Computed values

Formula, Space group, Case, Functional, Remark, Result, measured
TiSi2S6, P-31m, -, HISS, without LO-TO splitting, top optical phonon 437 cm⁻¹, -
Zn4CuLiLa2, Amm2, -, PET-MAD-S 1.6 (machine-learned potential), without LO-TO splitting, top optical phonon 385 cm⁻¹, -
Al3PdIr2, P4/mmm, -, r²SCAN, -, resistivity at 300 K 6 μΩ cm, -
Sb2STeSe, P2/m, -, r²SCAN+D4, -, energy of formation -0.2 eV per atom, -
ZnPt2Rh, Cmmm, -3% isotropic strain within the (001) plane, r²SCAN+SOC, -, volume 14 Å³ per atom, -
CuNiHf4, P4/mmm, -, HSE06, without LO-TO splitting, top optical phonon 171 cm⁻¹, -
MgZnO2, P63mc, at 9 GPa, mTASK, -, theoretical smallest direct gap 3.548 eV, "MgZnO2 (alloy, P63mc): band gap = 4.5 eV (film)"
MoMgN2, P6_3mc, -, PET-OMat-S (machine-learned potential), -, volume 11 Å³ per atom, "MoMgN2 (P63/mmc): volume = 9.68 Å³/atom (298 K, diffraction)"
Pb2Mg4BaSi, P4/mmm, -, HSE06, -, bulk modulus 42 GPa, -
GaAl4N5, Immm, -, PBEsol, -, lowest optical phonon at the zone centre (negative if imaginary) 168.5 cm⁻¹; mean electronic relative permittivity 5.647; long-wavelength refractive index (mean over directions) 2.376, -
CuSr2O4, I4/mmm, -, SevenNet-0 (machine-learned potential), -, energy of formation -1.8 eV per atom, -
B8P5Sb3, Pm, -, PBEsol, -, volume 14 Å³ per atom, -
Si2CSn, Fmm2, -, WC, without LO-TO splitting, top optical phonon 684 cm⁻¹, -
TaRuAs, F-43m, -, PET-MAD-S 1.6+D3(BJ) (machine-learned potential), -, bulk modulus 200 GPa, -
2H-WSe2, P6_3/mmc, +0.75% isotropic strain within the (0001) plane, r²SCAN+D3(BJ), -, lattice constant a 3.324 Å; lattice constant c 13.03 Å; density 9.102 g/cm³; mean distance to the nearest neighbour 2.535 Å; shortest distance from Se to its first shell of neighbours 2.535 Å; longest distance from Se to its first shell of neighbours 2.535 Å, "unstrained WSe2 (2H hexagonal, P63/mmc): a = 3.282, c = 12.96 Å (quoted from earlier work); unstrained WSe2 (P63/mmc): density = 9.2 g/cm³"
MgCu2GeS2Te2, Fmm2, -, SevenNet-l3i5 (machine-learned potential), -, energy of formation -0.4 eV per atom, -